Calculated properties

compound & space group & system & method & remark & result & experimental value \\
\hline
HgCd2Te3 & Cc & (101) surface & r2SCAN+rVV10 & - & surface energy σ 0.3 J/m2 & - \\
TaMo2Be2 & P4/mbm & - & the Boltzmann equation for a metal (r2SCAN, scaled by Ziman's formula, with PBEsol's spin-orbit correction) & - & Ziman resistivity ρ$_{e}$-ph at T = 77 K (r²SCAN plus SOC correction, if any) 1.36 μΩ·cm & - \\
perovskite manganese titanate & - & - & r2SCAN+U & - & atomic volume 10 Å³/atom & MnTiO3 (R-3): volume = 10.89 Å³/atom (diffraction) \\
ZrW2O8 & P213 & (100) surface & r²SCAN & perhaps lowered by a distortion & surface energy σ 0.6 J/m2 & - \\
rhombohedral Pa-Sc-Ru compound PaSc$_{3}$Ru$_{3}$ & R$\bar{3}$ & - & r²SCAN & - & shear modulus G 47 GPa; Young's modulus 125 GPa & - \\
tetragonal ordered RhIn$_{0.75}$Ga$_{0.25}$ & P4/mmm & pair: Ga In & a learned potential & - & minimum ΔE$_{swap}$ for one atom pair (MLIP energies and geometries, no DFT relaxation) 0.31 eV; E(lowest other ordering) − E(crystal) from an ML potential (ML-relaxed cells without DFT relaxation, smallest cells only unless clearly negative in another) 9 meV per atom & - \\
trigonal Ti-Mn compound Ti$_{5}$Mn$_{7}$ & P$\bar{3}$m1 & spin-unpolarized & r²SCAN & - & shear modulus G 44.7 GPa; Young's modulus 125 GPa & - \\
monoclinic Na$_{2}$VO$_{3}$ (sodium vanadium oxide) & C2/c & - & r²SCAN & - & shear modulus G 64 GPa; Young's modulus 159 GPa & - \\